We ran r2SCAN on NiAl2 (P2_1/m, No. 11) (+2.25% [100]/[010] shear strain) and found that its density of states within about 0.2 eV of the Fermi level is 0.426 states/eV per atom.
We ran MACE-MPA-0 (machine-learned potential) on B1 LiCl ((110) in-plane biaxial strain of +3%) and found that its energy relative to the unstrained cell is 7.405 meV/atom and its mean in-plane stress, positive in tension is 2.160 GPa.
We ran PBEsol on TaNbSb2 (Imm2, No. 44) (remark: doubtful) and found that its shear modulus (Hill average) is 52.88 GPa, its Young's modulus (Hill average) is 141.2 GPa, its Poisson's ratio (Hill average) is 0.335, its longitudinal speed of sound in a polycrystal is 4.531 km/s, its transverse speed of sound in a polycrystal is 2.257 km/s and its elastic Debye temperature is 274.6 K.
When GeSi2 (Cm, No. 8) (+0.75% uniaxial strain parallel to [001]) is calculated with PBE, the lattice constant a is 14.58 Å, the lattice constant b is 3.918 Å, the lattice constant c is 9.447 Å, the density is 3.300 g/cm³, the mean distance to the nearest neighbour is 2.392 Å and the shortest distance from Si to its first shell of neighbours is 2.364 Å.
When CaCdZn2O4 (Amm2, No. 38) ((010) in-plane biaxial strain of +1.5%) is calculated with PBEsol+SOC, the electron effective mass is 0.19 m_e.
We ran PBE on LiAgO (I4/mmm, No. 139) (I-4m2 symmetry prior to optimization) and found that its density is 5.291 g/cm³, its mean distance to the nearest neighbour is 1.999 Å, its lattice constant a is 9.279 Å, its lattice constant c is 3.815 Å and its shortest distance from Ag to another atom is 2.108 Å.
We ran r2SCAN on antiperovskite Fe3RhN ((001) in-plane biaxial strain of -1%) and found that its magnetic moment is 1.9 μB/atom. When unstrained Fe3RhN (Pm-3m) is measured, the net moment is 1.66 μB/atom (from the saturation magnetisation).
We ran LDA on PbVO2Se (P4/mmm, No. 123) (using the PbZrO2Se cell parameters) and found that its magnetic moment is 0.2 μB/atom.
When Na2BeSiO4 (Pc, No. 7) is calculated with PBE+D3(BJ), the volume is 11 Å³/atom. Experimentally, Na2BeSiO4 (Pca21) has a volume of 10.51 Å³/atom (diffraction).
We ran PBEsol on Fe5Co2Pt2Ni (P4/mmm) (-1% uniaxial strain along [110]) and found that its volume is 12 Å³/atom.
When beta-tin Ge (I41/amd) is calculated with LDA, the density of states within about 0.2 eV of the Fermi level is 0.398 states/eV per atom and the mean Fermi velocity is 13.56 10⁵ m/s.
When RuSbS (P2_1/c, No. 14) (+0.75% uniaxial strain parallel to [010]) is calculated with HSE06@PBE, the calculated band gap is 1.6 eV.
When ilmenite-type ZnTiO3 (R-3, No. 148) is calculated with rigid-ion Morse (force field), the volume is 10 Å³/atom.
We ran PBE on GeSi5N8 (I-4, No. 82) ((110)-plane biaxial strain: +3%, cell clamped out of plane) and found that its calculated smallest direct gap is 3.017 eV.
When Pt2Co2GeSi3 (Pm, No. 6) is calculated with PBEsol, the density of states within about 0.2 eV of the Fermi level is 0.238 states/eV per atom.
When NbTa2ReS8 (P3m1) is calculated with LDA (remark: doubtful: it includes the strain energy of another functional's geometry), the formation energy is -1.1 eV/atom.
We ran PBE on CsCoCl3 (P6_3/mmc, No. 194) and found that its density is 3.522 g/cm³, its mean distance to the nearest neighbour is 2.690 Å, its lattice constant a is 7.393 Å, its lattice constant c is 5.940 Å and its mean distance from the Co site to its 6 nearest neighbours is 2.437 Å. In experiments on it, a = 7.19, c = 6.03 Å (hexagonal, CsNiCl3 type).
When VNiGe2Si2 (F222, No. 22) is calculated with LDA, the volume is 13 Å³/atom.
When CaCu3Zn2 (Cmmm, No. 65) is calculated with PBE, the density of states within about 0.2 eV of the Fermi level is 0.447 states/eV per atom.
When MgZnGa4O8 (F-43m, No. 216) is calculated with PBE (remark: doubtful: it includes the strain energy of another functional's geometry), the formation energy is -1.9 eV/atom.
When WNb3S7Se (P3m1, No. 156) (at 1.5 GPa) is calculated with PBE+D3(BJ) (remark: doubtful), the density of states within about 0.4 eV of the Fermi level is 0.532 states/eV per atom.
We ran LDA on rutile-type RuO2 and found that its lowest optical phonon at the zone centre (negative if imaginary) is 179.8 cm⁻¹.
We ran PBE+D3(BJ) on SbNbC2 (P6_3mc, No. 186) (at 1 GPa) and found that its calculated smallest direct gap is 1.149 eV.
We ran PBEsol on Li2PdAl (F-43m) (on the lattice of Li2AgAl) and found that its bulk modulus is 49 GPa.
We ran PBEsol on WTiO4 (Cmmm) and found that its formation energy is -2.5 eV/atom.
When a sheet of GeBiSbTe4 is calculated with LDA (remark: doubtful: it includes the strain energy of another functional's geometry), the formation energy is -0.1 eV/atom.
When AlIn5SbAs5 (Pm, No. 6) is calculated with r2SCAN (remark: doubtful: the gap is so narrow that the bands may be inverted), the hole mass (harmonic mean over directions) is 0.061 m_e.
When TiO2 (P6_222, No. 180) ((10-10) in-plane biaxial strain of +2%) is calculated with PBE, the mean electronic relative permittivity is 3.675 and the long-wavelength refractive index (mean over directions) is 1.917. Experiment gives unstrained TiO2 (anatase, I41/amd) a refractive index of 2.54 (at 589 nm, mean of principal indices). Experiment gives unstrained TiO2 (rutile, P42/mnm) an electronic permittivity of 7 (single crystal, direction not clearly stated).
When WReTe4 (Cm) is calculated with LDA, the calculated band gap is 0.0 eV.
When a sheet of Mo2SeS3 (uniaxial ε = +1.2% along the shortest lattice translation) is calculated with GFN1-xTB (tight binding), the calculated band gap is 1.2 eV.
We ran GW (G₀W₀@PBEsol) on CsNbO3 (Amm2, No. 38) and found that its calculated band gap is 5.7 eV.
We ran PBE+D2 on Sb3B5N8 (P3m1, No. 156) and found that its density of states within about 0.4 eV of the Fermi level is 0.076 states/eV per atom.